Computed values

## In2GaP2As (I-4m2)
PET-OMat-S (machine-learned potential) results
volume: 25.5 A^3/atom

## gamma titanium aluminide, 20 GPa
DFT-PBEsol results
volume: 13.9 A^3/atom

## nickel disilicide (Fm-3m), -1.5% strain applied along the [001] axis
PET-OMat-S (machine-learned potential) results
volume: 13.3 A^3/atom
measured: unstrained NiSi2 (Fm-3m): volume 13.17 Å³/atom (diffraction)

## HfNbC2 (P4/mmm), 1/1 superlattice
DFT-PBEsol results
volume: 11.6 A^3/atom

## ordered Sn0.25Si0.75 (P3m1), biaxially strained by -1.6% in the (0001) plane
GFN1-xTB (tight binding) results
volume: 23.6 A^3/atom

## zinc-blende cadmium telluride, biaxially strained by -1.2% in the (001) plane
DFT-PBEsol results
volume: 33.9 A^3/atom
measured: unstrained CdTe (F-43m): volume 34.01 Å³/atom (diffraction)

## rock-salt lanthanum monotelluride
DFT (LDA) results
volume: 32.0 A^3/atom
measured: volume 33.11 Å³/atom (diffraction)

## AlBAs2 (P-4m2), 6 GPa
DFT (r2SCAN) results
volume: 17.2 A^3/atom

## ordered AlAs0.5P0.5 (P-4m2), 1/1 superlattice
GFN1-xTB (tight binding) results
volume: 21.5 A^3/atom

## MoP (P-6m2)
DFT (r2SCAN) results
volume: 14.4 A^3/atom
measured: volume 14.35 Å³/atom (diffraction)

## HfMoC (P3m1)
DFT (r2SCAN) results
volume: 14.1 A^3/atom

## MoGeSi (I4mm)
PET-OMAD-S (machine-learned potential) results
volume: 14.0 A^3/atom

## RhAgCu2 (P3m1)
DFT (r2SCAN) results
volume: 13.6 A^3/atom

## TiRhAl2 (P-6m2)
PET-MAD-S 1.6 (machine-learned potential) results
volume: 15.3 A^3/atom

## rutile-type ruthenium dioxide
DFT-PBEsol results
volume: 10.3 A^3/atom
measured: volume 10.45 Å³/atom (diffraction)

## AuCu3-type LaTl3
DFT-PBE results
volume: 29.5 A^3/atom

## δ-hafnium nitride
DFT (r2SCAN) results
volume: 11.6 A^3/atom
measured: volume 11.53 Å³/atom (diffraction)

## ordered K0.75Li0.25F (Pm-3m)
DFT (LDA) results
volume: 15.8 A^3/atom

## thallium tantalum selenide (I-43m)
MACE-MPA-0 (machine-learned potential) results
volume: 31.2 A^3/atom

## Cd2HgS2Se (I-4m2)
Stillinger-Weber (force field) results
volume: 25.8 A^3/atom

## ordered GaP0.5Sb0.5 (P3m1)
DFT-PBE results
volume: 25.5 A^3/atom

## δ-AuSn (P63/mmc), biaxially strained by -0.8% in the (11-20) plane
DFT (r2SCAN) results
volume: 22.8 A^3/atom
measured: unstrained AuSn (P63/mmc): volume 22.35 Å³/atom (diffraction)

## alpha-lithium gallate
MS2 results
volume: 9.0 A^3/atom
measured: LiGaO2 (Pna21): volume 10.75 Å³/atom (diffraction)

## ordered Si0.5Ge0.25Sn0.25 (Fmm2)
DFT-PBEsol results
volume: 25.2 A^3/atom